First-principles data

r²SCAN gives Heusler MnCo2Ge a mean density of states in a window of roughly ±0.2 eV centred on EF of 0.313 states/eV per atom, a Fermi velocity averaged over the Fermi surface of 5.553 10⁵ m/s, a spin polarization P close to the Fermi level of 78.02 % and a max. atomic spin moment ms of 3.255 μB. In experiments on it, the ordered moment is 3.25 μB (for Mn, XMCD).